DFT results

When InAlSb$_2$ (#186) is calculated with DFT-HSE06, the calculated band gap is 0.00 eV.
When cubic perovskite YAlO3 (Pm-3m) is calculated with rSCAN, the formation energy is -3.60 eV/atom. When YAlO3 (perovskite, Pnma) is measured, the formation enthalpy is -1813.4 kJ/mol (298 K).
When Ba$_2$Au$_2$GaSn (#14) (m/n superlattice, m = 2, n = 2) is calculated with HISS, the density of states within about 0.4 eV of the Fermi level is 0.484 states/eV per atom.
We ran DFT-r2SCAN on gallium vanadate (GaVO$_4$) (#13) (remark: doubtful) and found that its hole mass (harmonic mean over directions) is 1.112 m_e.
We ran optPBE-vdW on ZrNi$_2$Si$_2$ (#139) and found that its volume is 14.0 Å³/atom. In the lab, it shows a volume of 13.61 Å³/atom (diffraction).
We ran DFT-PBEsol on zinc-blende GaN (F-43m) and found that its volume is 11.4 Å³/atom. Measurements on GaN (P63mc) find a volume of 11.52 Å³/atom (diffraction).
When AuCu2 (Cmcm) is calculated with DFT-r2SCAN, the density of states within about 0.4 eV of the Fermi level is 0.273 states/eV per atom.
When ThSi2-type yttrium disilicide (#141) is calculated with HSE12s, the volume is 19.0 Å³/atom. Experimentally, YSi2 (P6/mmm) has a volume of 17.71 Å³/atom (diffraction).
When PdTeSe (#164) (m/n superlattice, m = 4, n = 4) is calculated with DFT (LDA), the volume is 21.1 Å³/atom.
When ScCoC$_2$ (#38) is calculated with DFT-PBEsol, the volume is 10.2 Å³/atom.
When BaMg2AuCd (I4mm) is calculated with SevenNet-0 (machine-learned potential) (remark: doubtful: it relaxed to a cell whose proportions differ from the given one's by over 8%), the volume is 28.3 Å³/atom.
When Cu$_3$Sn (#194) is calculated with PBEsol+D3, the density of states within about 0.4 eV of the Fermi level is 0.283 states/eV per atom.
We ran SCAN on Sr$_2$CdNBi (#123) (remark: doubtful: it includes the strain energy of another functional's geometry) and found that its formation energy is -0.69 eV/atom.
We ran DFT-r2SCAN on Cs2NiRhS4 (P2/m) (1 + 1 superlattice) and found that its formation energy is -0.76 eV/atom.
We ran PET-MAD-S 1.6 (machine-learned potential) on Sr$_2$MgZnN (#123) and found that its bulk modulus is 45 GPa.
We ran rMS-RPBEl on tetragonal Au₃RhTiHf (P4mm) (1 + 1 superlattice) and found that its density of states within about 0.4 eV of the Fermi level is 0.546 states/eV per atom.
We ran DFT-r2SCAN on Sc6AsPS4 (Pmmm) (1 + 1 superlattice) and found that its density of states within about 0.4 eV of the Fermi level is 0.436 states/eV per atom.
We ran DFT-PBEsol on Co8NiPd (Pmmn) (2 + 2 superlattice) and found that its mean distance from Pd to its 12 nearest neighbours is 2.576 Å.
We ran MS1 on vanadium diselenide (VSe$_2$) (#164) (remark: not the ground state; doubtful) and found that its density of states within about 0.4 eV of the Fermi level is 0.616 states/eV per atom.
When La$_2$FeIrPd$_2$Sb$_4$ (#99) (m/n superlattice, m = 1, n = 1) is calculated with LAK, the density of states within about 0.4 eV of the Fermi level is 0.563 states/eV per atom.
When NaLiPbGeCl$_6$ (#146) is calculated with DFT-PBEsol, the volume is 25.3 Å³/atom.
When vanadium ditelluride (VTe$_2$) (#164) is calculated with SCAN+rVV10, the magnetic moment is 0.41 μB/atom.
We ran SevenNet-0 (machine-learned potential) on Co2Pt (Pnma) and found that its formation energy is -0.06 eV/atom.
We ran OFR2 on ScSbIn$_2$O$_6$ (#146) (m/n superlattice, m = 2, n = 2) and found that its volume is 13.0 Å³/atom.
When Mn$_2$FeIr$_2$CoAl$_2$ (#115) is calculated with DFT (LDA) (remark: doubtful: it includes the strain energy of another functional's geometry), the formation energy is -0.30 eV/atom.
We ran AM05 on CsKGa$_2$Pb$_2$ (#99) and found that its density of states within about 0.4 eV of the Fermi level is 0.324 states/eV per atom.
We ran r2SCAN+rVV10 on a two-dimensional (2D) nanosheet of SnGeTe$_2$ (bilayer, parallel stacking, Sn above subsurface Te) and found that its lattice constant a is 4.171 Å, its mean distance to the nearest neighbour is 2.864 Å, its height between the outermost atoms is 13.35 Å and its spacing of the two layers' centres is 7.974 Å.
We ran EAM (force field) on Co6NiPt (P4/mmm) (1 + 1 superlattice) and found that its bulk modulus is 181 GPa.
When Al$_2$Ga$_2$N$_2$PAs (#38) (m/n superlattice, m = 1, n = 1) is calculated with MS1 (remark: doubtful), the refractive index at 193 nm is 2.385.
We ran EV93 on NiPtO$_4$ (#164) (m/n superlattice, m = 2, n = 2) and found that its calculated band gap is 0.43 eV.
When a two-dimensional (2D) nanosheet of Ni$_3$GaTe$_2$ (two monolayers stacked with a 180° twist, tellurium above gallium) is calculated with HISS, the density of states within about 0.2 eV of the Fermi level is 0.380 states/eV per atom.
We ran mBEEF on Cr$_3$Mo$_3$Si$_2$ (#148) (m/n superlattice, m = 2, n = 2) and found that its density of states within about 0.4 eV of the Fermi level is 0.582 states/eV per atom.